Benchmark for C5H7ClN2O3S (P21/c)

Volume. Calculations give 10.73 Å³/atom with r²SCAN+rVV10. Measurements give 11.12 Å³/atom (293 K, diffraction).